Mn2Fe4CoNiPd4 (Pmm2) by PBEsol → mean bond length at the Pd site for 12-fold coordination 2.645 angstrom
MgZrPdCu (F4̄3m, no. 216) by HSE03 → electronic DOS in a window of about ±0.4 eV centered on the Fermi energy 0.599 states/eV per atom
12H-cadmium diiodide (P3̄m1, no. 164) by PET-MAD-S 1.6+D3(BJ) (machine-learned potential) → formation enthalpy -0.96 eV per atom [experimental value: CdI2 (hexagonal): formation enthalpy -203.3 kJ/mol (298 K)]
La₃Ru (Pnma, no. 62) by r2SCAN → electronic DOS in a window of about ±0.4 eV centered on the Fermi energy 1.064 states/eV per atom
Lu2SiGeO7 (Cm) by TPSS (remark: doubtful) → hole conductivity effective mass (directional harmonic mean) 2.761 m0
Mo2SeTe3 (P2/m), sheet, 4 layers by WC → electron affinity χ 4.16 eV
IrSn₂ (Fm3̄m, no. 225), Sc_Ir, sublattice concentration 1/8 by PBEsol → electronic DOS in a window of about ±0.4 eV centered on the Fermi energy 0.481 states/eV per atom
ordered PbSnSe₀.₂₅S₁.₂₅Te₀.₅ (Fmm2, no. 42) by PET-OMat-S (machine-learned potential) → volume 29.0 Å³ per atom
tetragonal diplatinum silicide, Pb_Si, sublattice concentration 1/8 by r2SCAN → electronic DOS in a window of about ±0.4 eV centered on the Fermi energy 0.257 states/eV per atom
ordered KNi₂Te₁.₅Se₀.₅ (Amm2, no. 38) by LDA (remark: doubtful: it includes the strain energy of another functional's geometry) → mixing enthalpy with respect to I4/mmm KNi₂Te₂ and I4/mmm KNi₂Se₂ 2.261 meV/atom
SrGaTaO5 (C2/c) by r2SCAN → CBM effective mass 0.73 m0
Cu5PdAu6In4 (Fmmm) by r2SCAN → volume 16.4 Å³ per atom
zinc-blende ZnS (F-43m), Pb substituting for Zn, 1 in 16 by r2SCAN → theoretical widest gap in the density of states around E_F 1.922 eV, theoretical E_LUMO − E_HOMO 1.922 eV [experimental value: undoped ZnS (zincblende, F-43m): band gap 3.66 eV (300 K, direct)]
PtPdAg₁₄ (Amm2, no. 38), neutral v_Ag (site 4 of 7), supercell size: 32 atoms, reference: pure elements by r2SCAN+SOC (remark: doubtful: it includes the strain energy of another functional's geometry) → energy of formation 0.75 eV
HfO₂ (hafnium(IV) oxide) (C2/m, no. 12) by PBEsol → theoretical smallest direct gap 4.908 eV [experimental value: HfO2 (monoclinic, P21/c): smallest direct gap 5.61 eV (powder, 300 K, diffuse reflectance)]
ThNI (thorium nitride iodide), freestanding sheet by PBEsol → ionisation energy 5.87 eV
Ti₂NbAl₃ (Cmmm, no. 65), Zn_Al (next to 4 Al, 2 Nb and 6 Ti), sublattice concentration 1/18 by GAM → energy of substitution 0.66 eV
AuIn₈Bi₂ (C2/m, no. 12), (001) slab, d_slab = 14.5 Å by HSE06 → theoretical band gap E_g 0.00 eV
Y₆CSe₃S₂ (C2/m, no. 12), (010) slab, d_slab = 11.6 Å by BEEF-vdW → E_vac − E_F 3.14 eV
Sr₂SnO₄ (distrontium stannate) (Cmce, no. 64), vanadium replacing strontium, x_V = 8.33% by HSE06 (remark: doubtful: two programs disagree under PBEsol) → largest local magnetic moment (spin contribution) 2.243 Bohr magnetons
Pd₂In₃ (P4/mbm, no. 127), (100) slab, d_slab = 7.3 Å by HSE06 → E_vac − E_F 4.45 eV
Fe3Pt (Pm-3n), neutral Pt vacancy, 32-atom cell by r2SCAN → average outward relaxation of the first-neighbor shell around the defect -0.043 angstrom, maximum host-atom displacement Δr_max 0.045 angstrom
CoPtNi₃ (I4mm, no. 107), neutral Ni_Pt, supercell size: 25 atoms, reference: pure elements by PET-OMat-S (machine-learned potential) → energy of formation -0.09 eV
ordered W₀.₂₅Mo₀.₇₅S₀.₇₅Se₁.₂₅ (P1, no. 1), neutral v_Se (site 1 of 5), supercell size: 24 atoms by r2SCAN0 → theoretical widest gap in the density of states around E_F 1.369 eV, theoretical E_LUMO − E_HOMO 1.369 eV
MoRuIr₆Co₄ (P1̄, no. 2) by PBEsol → volume 12.9 Å³ per atom
AgInTe₂ (silver indium ditelluride) (I4̄2d, no. 122), P_Te, sublattice concentration 1/16 by r2SCAN → energy of substitution 1.17 eV
GdSI, freestanding sheet by r2SCAN → ionisation energy 6.88 eV
ordered Hf₀.₅Zr₀.₅NbSe₃Te (Pm, no. 6) by PET-OMAD-S (machine-learned potential) (remark: doubtful: it includes the strain energy of another functional's geometry) → formation enthalpy -0.95 eV per atom
Be3ZnSe4 (P-43m), Ag substituting for Zn, 1 in 8 by r2SCAN → lattice parameter a 5.302 angstrom, average distance from the impurity site to the 4 nearest atoms 2.521 angstrom, relative variation of the volume per atom 0.529 %
Ba₂CaMgGe₂ (Pmc2₁, no. 26) by r2SCAN → CBM effective mass 0.38 m0
PtPdIn (C2/m, no. 12) by MS0 → electronic DOS in a window of about ±0.2 eV centered on the Fermi energy 0.339 states/eV per atom
Ti4Zn (Fmmm) by PET-MAD-S 1.6 (machine-learned potential) (remark: doubtful: it relaxed to a cell whose proportions differ from the given one's by over 8%) → volume 16.6 Å³ per atom